First-principles data

## Ti₂Ir₃Rh₃ [P6̄m2], vanadium substitutional on Ti (site 2 of 2), 1 in 6
HISS results
DOS within ~0.4 eV of EF: 0.542 states/eV per atom

## MgHfNiCu(110) slab [F4̄3m], 8.8 Å film
DFT (LDA) results
remark: doubtful: it includes the strain energy of another functional's geometry
γ_surf: 2.0 J m-2

## Cr2RhN [R3m]
r²SCAN+rVV10 results
DOS within ~0.2 eV of EF: 0.862 states/eV per atom
Fermi velocity averaged over the Fermi surface: 2.748 10⁵ m/s

## MgB₂C₂(001) slab [Pnnm], 9.7 Å film
mBEEF results
computed lowest direct band-gap energy E_dir: 1.838 eV

## Nb3VN4 [P3m1], (11-20) surface, 4.7 Å film
DFT-HSE06 results
computed lowest direct band-gap energy E_dir: 0.465 eV

## Zr6C5 [C2/m]
DFT-PBEsol results
lowest zone-center optical phonon frequency (negative if imaginary): 185.1 cm-1

## Sn3Ge2Si7 [P3m1], P substituting for Si (site 7 of 7), 1 in 21
SG4 results
substitution energy E_sub: 0.0 eV

## A15 Nb3Si [Pm-3n]
HSEsol results
DOS within ~0.4 eV of EF: 0.875 states/eV per atom

## In₈Al, (100) slab, about 10 Å thick, with Cd for the outermost In
GAM results
DOS within ~0.2 eV of EF: 0.420 states/eV per atom

## Ti₃NbGe₅Si₃ [P2], neutral Si vacancy (next to 5 Ge, 1 Nb, 4 Si and 4 Ti), 36-atom cell
DFT-r2SCAN results
DOS within ~0.4 eV of EF: 0.389 states/eV per atom

## RhIn₂(101) slab [I4/mcm], 10.7 Å film
DFT-HSE06 results
WF: 4.4 eV

## LaPdHg(101̄0) slab [P6̄2m], 20.0 Å film
DFT-HSE06 results
DOS within ~0.2 eV of EF: 0.619 states/eV per atom

## ordered PtSe₁.₅Te₀.₂₅S₀.₂₅ [Cm]
MS-PBEl results
remark: doubtful: it includes the strain energy of another functional's geometry
energy of mixing ΔE_mix (reference states: Pt₂Se₃Te and Pt₂Se₃S, both in space group C2/m): 1.276 meV atom⁻¹

## YCuIn [P31m], Au substituting for Cu (next to 3 In and 6 Y), 1 in 9
r²SCAN+rVV10 results
DOS within ~0.4 eV of EF: 0.408 states/eV per atom

## Ti₂Nb₃Ru₅, (100) slab, about 13 Å thick ({211} on the underlying cubic axes), with Co for the outermost Ru
DFT-HSE06 results
computed bandgap: 0.0 eV

## GeBiTe3 [P-31m]
HSE06+D3(BJ) results
remark: doubtful: it includes the strain energy of another functional's geometry
enthalpy of formation: -0.2 eV per atom

## CaMg2P2O8 [P-3]
DFT-PBEsol results
atomic volume: 13 Å³/atom

## ordered Hf₀.₂Zr₀.₈C [C2/m]
r²SCAN+rVV10 results
DOS within ~0.4 eV of EF: 0.137 states/eV per atom

## gamma titanium aluminide, Ga substitutional on Al, 1 in 16
DFT-r2SCAN results
cell length a: 2.812 angstrom
unit-cell parameter c: 4.054 angstrom
average bond length at the dopant site (12 nearest neighbors): 2.826 angstrom
per-atom volume change ΔV/V0: -0.243 %

## Ta₂MoAlN₂ [P2₁/m], neutral N vacancy (next to 1 Mo and 5 Ta), 24-atom cell
HISS results
DOS within ~0.4 eV of EF: 0.235 states/eV per atom

## Y2PdAu3Ga4 [P-4m2], neutral Au vacancy (4-fold site), 30-atom cell, from the pure elements
DFT-r2SCAN results
defect formation enthalpy ΔHf: 0.9 eV

## Li₂ZnSnS₄ [Pc], Au substitutional on Zn, 25% Au
DFT-HSE06 results
computed largest energy gap near the Fermi level: 1.811 eV
computed HOMO-LUMO gap: 1.063 eV
net magnetic moment of the simulation cell (spin only): 1 μB
largest local magnetic moment (spin contribution): 0.309 μB
experimental value: undoped Li2ZnSnS4 (Pc): band gap 2.87 eV (powder, diffuse reflectance)

## AlFeNi₂C [P4/mmm]
SevenNet-l3i5 (machine-learned potential) results
atomic volume: 11 Å³/atom

## MoWVReS₈ [Cm]
r²SCAN+D3(BJ) results
hole conductivity effective mass (directional harmonic mean): 0.808 m0
energy of mixing ΔE_mix (reference states: W₂VReS₈ and Mo₂VReS₈, both in space group Imm2): -1.110 meV atom⁻¹

## YOs₂Si₂(100) slab [I4/mmm], 8.2 Å film
DFT-HSE06 results
WF: 4.6 eV

## MnFeNi₁₄ [P4/mmm], neutral Ni vacancy (site 3 of 5), 32-atom cell
DFT-r2SCAN results
DOS within ~0.4 eV of EF: 0.933 states/eV per atom
spin polarisation near the Fermi level: -68.09 %
net magnetic moment of the simulation cell (spin only): 32.77 μB
largest local magnetic moment (spin contribution): 3.612 μB

## CaLa₄Ag₅ [P4/mmm], neutral Ca on the La site (site 1 of 2), 40-atom cell
r²SCAN+SOC results
DOS within ~0.4 eV of EF: 0.851 states/eV per atom

## IrBiTe [P213], (001) surface, 6.5 Å film
PET-MAD-S 1.6 (machine-learned potential) results
γ_surf: 0.9 J m-2

## MgCo3Al2 [P4/mmm]
PET-OMat-S (machine-learned potential) results
incompressibility: 139 GPa

## ordered Hf₀.₂₅Zr₀.₇₅PdGe [Pm]
DFT-PBEsol results
atomic volume: 17 Å³/atom

## Sn₂PtS₆ [R3̄], 2D sheet, 2 layers
HSE06+D3 results
computed bandgap: 2.8 eV

## ScV₂ [I4/mmm]
MS1 results
remark: doubtful: it includes the strain energy of another functional's geometry
enthalpy of formation: 0.1 eV per atom